{"formula": "Al3Zr5", "sg": "I4/mcm, #140", "xc": "EAM (force field)", "atomic volume [Å3/atom]": 21.5}
{"formula": "AlGaNb2O8", "sg": "Cm, #8", "xc": "r2SCAN", "atomic volume [Å3/atom]": 12.1}
{"formula": "Ge5SiZr6", "sg": "C2, #5", "xc": "r2SCAN", "atomic volume [Å3/atom]": 18.6}
{"formula": "Ga2Pd7Sc", "sg": "I4/mmm, #139", "xc": "PBEsol", "atomic volume [Å3/atom]": 15.7}
{"formula": "α-cristobalite GeO2", "experiment": "GeO2 (P42/mnm): volume 9.26 Å³/atom (diffraction)", "xc": "LDA", "atomic volume [Å3/atom]": 13.7}
{"formula": "Al2GaHf2W", "sg": "C2/m, #12", "xc": "HSE06", "atomic volume [Å3/atom]": 17.3}
{"formula": "AgCu4Ni", "sg": "P-3m1, #164", "xc": "PBEsol", "atomic volume [Å3/atom]": 12.2}
{"formula": "RhPt2Zn3", "sg": "P4/mmm", "xc": "PBEsol", "atomic volume [Å3/atom]": 13.6}
{"formula": "1T-PtS2", "experiment": "volume 18.26 Å³/atom (diffraction)", "xc": "GFN1-xTB (tight binding)", "atomic volume [Å3/atom]": 16.1}
{"formula": "Al2O4Sr", "sg": "C2, #5", "experiment": "Al2O4Sr (P21): volume 13.71 Å³/atom (diffraction)", "xc": "SevenNet-0+D3(BJ) (machine-learned potential)", "atomic volume [Å3/atom]": 13.9}
{"formula": "As2LaPd2Sr", "sg": "P-3m1, #164", "xc": "PBEsol", "atomic volume [Å3/atom]": 22.4}
{"formula": "Ga3RuSr2", "sg": "P63/mmc, #194", "xc": "PBEsol", "atomic volume [Å3/atom]": 20.8}
{"formula": "BK2NaP2", "sg": "C2/m, #12", "experiment": "volume 27.16 Å³/atom (diffraction)", "xc": "LDA", "atomic volume [Å3/atom]": 25.0}
{"formula": "Pt3SeTe2", "sg": "R32, #155", "xc": "mBEEF", "atomic volume [Å3/atom]": 20.1}
{"formula": "B4MoRe", "sg": "Cm, #8", "xc": "r2SCAN", "atomic volume [Å3/atom]": 9.0}
{"formula": "AsIr2SbTe2", "sg": "P21, #4", "xc": "PBEsol", "atomic volume [Å3/atom]": 20.8}
{"formula": "B3V", "sg": "C2/m, #12", "xc": "r2SCAN", "atomic volume [Å3/atom]": 7.7}
{"formula": "Co4PtNi8", "sg": "C2/m", "xc": "SevenNet-0 (machine-learned potential)", "atomic volume [Å3/atom]": 11.3}
{"formula": "S4Se2SnW2", "sg": "Cm, #8", "xc": "PET-MAD-S 1.6+D3(BJ) (machine-learned potential)", "atomic volume [Å3/atom]": 20.6}
{"formula": "In4GaAs4Sb", "sg": "Imm2", "xc": "SevenNet-l3i5 (machine-learned potential)", "atomic volume [Å3/atom]": 29.7}
{"formula": "TlSeO2F", "sg": "P21/m", "xc": "HSE06", "atomic volume [Å3/atom]": 21.5}
{"formula": "O2Zn", "sg": "Fm-3m, #225", "xc": "LDA", "atomic volume [Å3/atom]": 9.4}
{"formula": "Fe8Hf3In2Zr3", "sg": "Cm, #8", "xc": "r2SCAN", "atomic volume [Å3/atom]": 15.2}
{"formula": "PbSeSn4Te4", "sg": "I4/mmm, #139", "xc": "r2SCAN", "atomic volume [Å3/atom]": 31.8}